Formula  Space group  System  lab value  Theory  Remark  Result
orthorhombic TaAlRu3  Cmcm  -  -  DFT-PBEsol  -  lowest q = 0 optical phonon frequency ν_opt (minus sign if imaginary) 77.51 1/cm
hexagonal SrGa5  P6/mmm  -  -  DFT-PBEsol  -  lowest q = 0 optical phonon frequency ν_opt (minus sign if imaginary) 70.08 1/cm; ρ_ph(300 K) in the ab plane 18.63 μΩ·cm; c-axis ρ_e-ph at room temperature 71.46 μΩ·cm; electron-phonon mass enhancement parameter λ 1.061; electronic mean free path at room temperature 4.525 nm
TiMnRhGe  F-43m  -0.8% biaxial strain in the (001) plane  -  MACE-MPA-0 (machine-learned potential)  -  lowest q = 0 optical phonon frequency ν_opt (minus sign if imaginary) 186.9 1/cm
monoclinic Na2Ag2ThS4  C2/m  -  -  DFT-PBEsol  -  lowest q = 0 optical phonon frequency ν_opt (minus sign if imaginary) 44.90 1/cm; one-third of the trace of the high-frequency dielectric tensor 6.113; orientationally averaged refractive index in the long-wavelength limit 2.472
SnPb2CGe2  I-4m2  +5.4% shear strain between [001] and [110]  -  MACE-MPA-0 (machine-learned potential)  -  lowest q = 0 optical phonon frequency ν_opt (minus sign if imaginary) 47.23 1/cm
NbAgCo3Ni  R3m  +1.5% biaxial strain in the (0001) plane  -  CHGNet 0.3.0 (machine-learned potential)  -  lowest q = 0 optical phonon frequency ν_opt (minus sign if imaginary) -54.90 1/cm
tetragonal CsBe4P2As  P4/mmm  -  -  PET-MAD-S 1.6 (machine-learned potential)  -  lowest q = 0 optical phonon frequency ν_opt (minus sign if imaginary) 61.15 1/cm; lattice thermal conductivity at room temperature, averaged over x, y and z 7.102 W/mK; lattice contribution to the thermal conductivity normal to the c axis at room temperature 9.761 W/mK; c-axis component of the lattice thermal conductivity tensor at room temperature 1.785 W/mK; isotopically pure lattice thermal conductivity κ_pure at room temperature, averaged over x, y and z 7.102 W/mK
anticotunnite lithium oxide  -  (001) in-plane biaxial strain of -1.2%  unstrained Li2O (Fm-3m): electronic permittivity = 2.68 (infrared reflectivity), refractive index = 1.644 (at 589 nm, handbook value)  r2SCAN+D3(BJ)-ATM  -  lowest q = 0 optical phonon frequency ν_opt (minus sign if imaginary) 164.9 1/cm; one-third of the trace of the high-frequency dielectric tensor 2.860; orientationally averaged refractive index in the long-wavelength limit 1.691
Sc2H2ClBr3  P3m1  -  -  DFT (LDA)  -  lowest q = 0 optical phonon frequency ν_opt (minus sign if imaginary) 27.20 1/cm
Al3PTe2  I4/mmm  -  -  DFT-HSE06  doubtful: it relaxed to a cell whose proportions differ from the given one's by over 8%  lowest q = 0 optical phonon frequency ν_opt (minus sign if imaginary) 35.86 1/cm
cubic VTaNbIr  F-43m  -  -  DFT-r2SCAN  -  lowest q = 0 optical phonon frequency ν_opt (minus sign if imaginary) 152.1 1/cm
tetragonal LaY2HfO  P4/mmm  -  -  DFT-PBEsol  -  lowest q = 0 optical phonon frequency ν_opt (minus sign if imaginary) 89.51 1/cm; ρ_ph(300 K) in the ab plane 56.18 μΩ·cm; c-axis ρ_e-ph at room temperature 41.12 μΩ·cm; electron-phonon mass enhancement parameter λ 0.538; electronic mean free path at room temperature 3.146 nm
A15 V3Au  -  -  -  DFT-HSE06  -  lowest q = 0 optical phonon frequency ν_opt (minus sign if imaginary) 106.4 1/cm
tetragonal PdRu7Si4  I-42m  -  -  DFT-PBEsol  -  lowest q = 0 optical phonon frequency ν_opt (minus sign if imaginary) 114.3 1/cm
Sn2Pb3Se2Te3  R3m  -  -  PET-OMat-S (machine-learned potential)  -  lowest q = 0 optical phonon frequency ν_opt (minus sign if imaginary) 17.14 1/cm
tetragonal TiPt2In  P4/mmm  -  -  PET-MAD-S 1.6 (machine-learned potential)  -  lowest q = 0 optical phonon frequency ν_opt (minus sign if imaginary) 48.68 1/cm
Mg4VSbAs6  Cm  -  -  DFT-PBEsol  -  lowest q = 0 optical phonon frequency ν_opt (minus sign if imaginary) 28.12 1/cm
trigonal BaCu2GeS4  P3_121  (0001) plane strained biaxially by +1.6%, remaining dimensions unchanged  -  DFT-PBEsol  -  lowest q = 0 optical phonon frequency ν_opt (minus sign if imaginary) 46.60 1/cm
rhombohedral In2ZrN2  R-3m  -  -  rVV10  -  lowest q = 0 optical phonon frequency ν_opt (minus sign if imaginary) 26.78 1/cm
monoclinic Zn2Sn2As3Sb  C2  -  -  SG4  -  lowest q = 0 optical phonon frequency ν_opt (minus sign if imaginary) 48.63 1/cm
orthorhombic NbZr2C  Cmcm  (010) in-plane biaxial strain of +2%  -  DFT-r2SCAN  -  lowest q = 0 optical phonon frequency ν_opt (minus sign if imaginary) 38.63 1/cm
B5N2P2Sb  R3m  -  -  DFT-r2SCAN  -  lowest q = 0 optical phonon frequency ν_opt (minus sign if imaginary) 76.17 1/cm
orthorhombic Mo2Al  Cmcm  -  -  PET-OMat-S (machine-learned potential)  -  lowest q = 0 optical phonon frequency ν_opt (minus sign if imaginary) 105.2 1/cm
trigonal SrBiAsO6  P312  (0001) in-plane biaxial strain of -1.2%  -  DFT-r2SCAN  -  lowest q = 0 optical phonon frequency ν_opt (minus sign if imaginary) 108.6 1/cm